First-principles data

According to DFT-PBE, cubic BaZrO3 in Pm-3m (at 4 GPa) has a lowest optical-branch frequency at the BZ center (negative for an imaginary mode) of 120.8 cm^-1.

At the DFT-PBE level, ZnAl$_6$SiN$_8$ in Pm ((010) biaxial strain, ε = -1.5%) shows a strain energy of 5.713 meV atom⁻¹ and a direction-averaged in-plane stress σ$_{ip}$ (positive for tension) of -5.747 GPa.

At the DFT-PBEsol level, AlBN$_2$ in P$\bar{4}$m2 ((110) biaxial strain, ε = +2%) shows an a of 2.797 angstrom, a unit cell dimension c of 4.208 angstrom, a mass per unit volume of 3.322 g cm⁻³, a ⟨d$_{NN}$⟩ of 1.704 angstrom, a minimum first-shell coordination distance d$_{min}$ of B of 1.653 angstrom and a d$_{max}$ from B to its first coordination shell of 1.653 angstrom.

According to DFT-PBEsol, K2PbClF6 in Fm-3m (at 2 GPa) has a theoretical E$_{gap}$ of 0.00 eV.

According to DFT (LDA), AgAl in Cmmm (P = 2.5 GPa) has an average volume per atom of 15.6 Å3/atom. In experiments on AgAl (R-3m) at ambient pressure, the volume is 17.18 Å³/atom (diffraction).

According to DFT (r2SCAN), γ-VH$_2$ has a density of states N(E) averaged over approximately E$_F$ ± 0.2 eV of 0.458 states/eV per atom and a mean carrier speed at the Fermi energy of 3.553 10⁵ m/s.

At the DFT-PBEsol level, FeNiB$_2$ in I$\bar{4}$m2 (-4.5% biaxial (110) strain at constant perpendicular cell length) shows a net spin moment of 0.18 Bohr magnetons per atom.

According to PET-MAD-S 1.6 (machine-learned potential), NbPSe in Immm (+3% uniaxial deformation along [010]) has a strain energy of 5.330 meV atom⁻¹ and a uniaxial stress σ (positive in tension) of 2.569 GPa.

According to DFT (r2SCAN), CuScO$_2$ in P6$_3$/mmc (using the CuGaO$_2$ cell parameters) (remark: without LO-TO splitting) has a top zone-centre optical mode of 846 cm^-1.

According to DFT (r2SCAN), ScN in P6$_3$mc (using the InN cell parameters) has a C33 of 135.5 GPa, a C44 of 61.92 GPa, a Poisson's ratio from the Hill-averaged bulk and shear moduli of 0.278, a speed of sound (longitudinal, polycrystalline) of 7.555 km/s, a S-wave velocity of the polycrystalline material of 4.192 km/s and an elastic Debye temperature θ$_D$ of 556.5 K. In the lab, unstrained ScN (Fm-3m) shows a Debye temperature of 721 K.

According to DFT-PBEsol, a sheet of IrRuCl6 (+2% uniaxial strain along a shortest lattice vector, other dimensions held) has a vacuum work function of 5.85 eV.

According to DFT (LDA), β-MnSe (remark: not the ground state; without LO-TO splitting) has a top zone-centre optical mode of 236 cm^-1.

According to DFT-PBE, AgCrS$_2$ in R3m has a lowest optical-branch frequency at the BZ center (negative for an imaginary mode) of 28.37 cm^-1.

According to DFT (LDA), PbGeTe$_2$ in C2/m (using the SnGeTe$_2$ cell parameters) has a theoretical E$_{gap}$ of 0.36 eV.

At the DFT-PBEsol level, WCo$_3$Si$_4$ in R3 shows a ΔH$_f$ of -0.46 eV atom⁻¹.

According to DFT-PBE, NaHHf2O5 in Cm has a harmonic average of the effective mass of holes over crystal directions of 1.515 m₀.